## orthorhombic Fe-Co-Ni compound Fe₃Co₂Ni₇ in No. 25
MACE-MPA-0 (machine-learned potential) results
GH: 96.82 GPa
E_Hill: 250.1 GPa
Hill-averaged Poisson ratio: 0.291
polycrystalline longitudinal sound velocity: 6.182 km/s
transverse acoustic velocity vT in polycrystalline form: 3.354 km/s
θD^el: 498.0 K

## rhombohedral GeIn₂S₂Te₂ in No. 160
rev-vdW-DF2 results
density: 5.743 g/cm³
average nearest-neighbor distance ⟨dNN⟩: 2.704 Å
lattice parameter a: 3.752 Å
unit cell dimension c: 44.21 Å
average In-site bond length (6 nearest neighbors): 2.967 Å

## tetragonal Ba-Mn-Bi compound BaMn₂Bi₂ in No. 139, +1.2% biaxial strain in the (100) plane
DFT-PBE results
maximum site-projected spin moment: 3.762 Bohr magnetons
experiment: unstrained BaMn2Bi2 (ThCr2Si2-type, I4/mmm): ordered moment 3.83 μB (single crystal, for Mn, 4 K, single-crystal neutron diffraction)

## tetragonal Pb₂ZrNbO₆ (lead zirconium niobium oxide) in No. 123, started as P4/mmm
DFT-PBE results
average DOS within approximately ±0.2 eV of the Fermi level: 0.367 states/eV per atom

## fcc metallic silver
DFT-r2SCAN results
average DOS within approximately ±0.2 eV of the Fermi level: 0.258 states/eV per atom
mean Fermi velocity ⟨vF⟩: 14.71 10⁵ m/s

## tetragonal BaTi₂SnS₆ (barium titanium tin sulfide) in No. 123
PET-OMAD-S (machine-learned potential) results
V/N: 21.0 Å³ per atom

## trigonal Co-Ni-Cu compound Co₂NiCu₂ in No. 156, +0.75% uniaxial strain along [0001]
PET-OMat-S (machine-learned potential) results
E(ε) − E(0): 0.498 meV atom⁻¹
uniaxial stress σ (positive in tension): 1.897 GPa

## WMoS4 in P-6m2, -1.5% biaxial strain in the (0001) plane
PBE+D3(BJ) results
remark: without LO-TO splitting
highest-frequency Γ mode without LO–TO splitting: 473 cm^-1

## WC-type niobium(III) nitride, on the lattice of WN
DFT-PBE results
average nearest-neighbor distance ⟨dNN⟩: 2.205 Å
average Nb-site bond length (6 nearest neighbors): 2.205 Å

## AlB2-type titanium diboride, +2.25% shear strain between [0001] and [1-100]
SevenNet-0 (machine-learned potential) results
remark: without LO-TO splitting
highest-frequency Γ mode without LO–TO splitting: 791 cm^-1

## tetragonal La-Sn-Pb compound LaSn₂Pb in No. 123
DFT (LDA) results
remark: doubtful
mean Fermi velocity ⟨vF⟩: 5.289 10⁵ m/s

## hexagonal ZnTe (zinc telluride) in No. 181
MACE-MPA-0 (machine-learned potential) results
frequency of the lowest Γ-point optical mode (negative values denote imaginary frequencies): 45.05 cm^-1